Simulation summary

DFT (PBEsol) run on Ta5Hf3 (space group P4/mmm, tetragonal) finished: volume = 19.1 Å^3/atom
SevenNet-l3i5 (machine-learned potential) run on ScAgZn2 (space group Fm-3m, cubic) finished: volume = 17.0 Å^3/atom
PET-OMat-S (machine-learned potential) run on K2HfHF5 (space group Amm2, orthorhombic), at 16 GPa finished: volume = 11.4 Å^3/atom
DFT (LDA) run on cubic TiS2 finished: volume = 17.8 Å^3/atom [experiment: TiS2 (C2/m): volume = 39.12 Å³/atom (diffraction)]
DFT (r2SCAN) run on AgAlS2 (space group P3m1) finished: volume = 18.3 Å^3/atom [experiment: volume = 18.14 Å³/atom (diffraction)]
PET-OMAD-S (machine-learned potential) run on Sc4In2GaN7 (space group I4mm, tetragonal), +1.6% uniaxial strain along [001] finished: volume = 11.5 Å^3/atom
DFT (PBEsol) run on Pb5HgSSe5 (space group R3, rhombohedral) finished: volume = 33.2 Å^3/atom
MACE-MPA-0 (machine-learned potential) run on Ta2Nb3Ag (space group Cmmm, orthorhombic) finished: volume = 18.1 Å^3/atom
DFT (r2SCAN) run on Mn2Cu9Sb (space group P4/mmm, tetragonal), at 1.5 GPa finished: volume = 13.1 Å^3/atom
DFT (r2SCAN) run on Ba3Si4 (space group Immm, orthorhombic) finished: volume = 28.5 Å^3/atom
MACE-MPA-0 (machine-learned potential) run on NiCo4Pd (space group P3m1, trigonal) finished: volume = 11.8 Å^3/atom
DFT (PBEsol) run on SrCu2O2 (space group I4_1/amd, tetragonal), +3% biaxial strain in the (100) plane finished: volume = 14.7 Å^3/atom